At the r2SCAN level, monoclinic CuV₃O₉ (C2/c) shows a formation energy from the elements of -2.1 eV per atom. According to r2SCAN, Zn2(AsO4)(OH) (Pnnm) has a formation energy from the elements of -1.5 eV per atom. In the lab, it shows a formation enthalpy of -1402 kJ/mol (powder, 298.15 K, acid-solution calorimetry in 5 N HCl). At the r2SCAN level, triclinic MoSn₁₅Ge₃₁Si₁₆N (P1) shows a formation energy from the elements of 0.1 eV per atom. At the r2SCAN+D4 level, monoclinic TaTe₂ (C2/m) shows a formation energy from the elements of -0.4 eV per atom. At the r2SCAN level, Gd5Bi3O12 (Im-3m) shows a formation energy from the elements of -2.8 eV per atom. At the PBE0 level, tetragonal MgTiTeO₆ (P4₂nm) shows a formation energy from the elements of -2.2 eV per atom. At the r2SCAN level, LiCuCdGeS4 (Pna21) shows a formation energy from the elements of -0.7 eV per atom. According to r2SCAN, monoclinic Sm₄RhSn₄ (C2/m) has a formation energy from the elements of -0.9 eV per atom. At the r2SCAN level, rhombohedral HfW₆O₁₂ (R3̄) shows a formation energy from the elements of -2.1 eV per atom. According to r2SCAN, trigonal CuW₂N₃ (P3̄m1) has a formation energy from the elements of -0.3 eV per atom. At the r2SCAN+rVV10 level, cubic Li₂AgSb (F4̄3m) shows a formation energy from the elements of -0.5 eV per atom. At the r2SCAN+U level, orthorhombic La₁₀Zn₆O₂₁ (Fmm2) shows a formation energy from the elements of -3.0 eV per atom.